| formula | symmetry | system | functional | remark | result | measured |
|---|---|---|---|---|---|---|
| FeAl2O4 spinel | - | - | GGA-PBE | - | mean atomic volume 9.9 Å³ per atom | volume 9.69 Å³/atom (diffraction) |
| KLuS2 | R-3m | at 2 GPa | MACE-MPA-0 (machine-learned potential) | - | frequency of the lowest Γ-point optical mode (negative values denote imaginary frequencies) 101.3 cm-1 | - |
| wurtzite InP | - | - | PBE+D4 | - | elastic constant C13 35.51 GPa; elastic constant C33 127.8 GPa; elastic constant C44 25.43 GPa; Hill-averaged Poisson ratio 0.295; H_V (empirical estimate) 4.650 GPa; polycrystalline longitudinal elastic wave velocity v_l 4.751 km s⁻¹ | InP (F-43m): Poisson's ratio 0.36, Knoop hardness 5.4 GPa, longitudinal speed of sound 5.13 km/s |
| simple cubic Bi | - | - | GGA-PBE | - | mean atomic volume 35.0 Å³ per atom | Bi (R-3m): volume 35.38 Å³/atom (diffraction) |
| tetragonal AgCuIn | I4mm, #107 | - | GGA-PBEsol | - | bulk modulus 102 GPa | - |
| monoclinic MnNbGe2 | P2_1, #4 | - | GGA-PBEsol | - | calculated VBM–CBM gap 0.00 eV | - |
| tetragonal ordered In0.5Al0.5P0.5Sb0.5 | P-4m2, #115 | - | r²SCAN | doubtful: it includes the strain energy of another functional's geometry | formation enthalpy -0.32 eV per atom | - |
| monoclinic ordered In0.5Sc0.25Al0.25N | Cm, #8 | -2% uniaxial strain along [100] | PET-OMat-S (machine-learned potential) | - | mean atomic volume 14.1 Å³ per atom | - |
| monoclinic Li3Ni3SiO8 | P2/m, #10 | - | PBE+U | - | net magnetization 0.07 μB/atom | - |
| trigonal BaAuInAs2 | P3m1, #156 | +1.5% uniaxial strain along [0001] | rev-vdW-DF2 | - | mean atomic volume 28.3 Å³ per atom | - |
| chalcopyrite AgInS2 | I-42d | - | GGA-PBEsol | doubtful: the gap is so narrow that the bands may be inverted | electron band mass 0.06 m_0 | - |
| YNbO4 | P21/c | -1% biaxial strain in the (100) plane | DFT-LDA | - | calculated E_g^dir 2.131 eV | unstrained YNbO4 (C2/c): band gap 4.1 eV |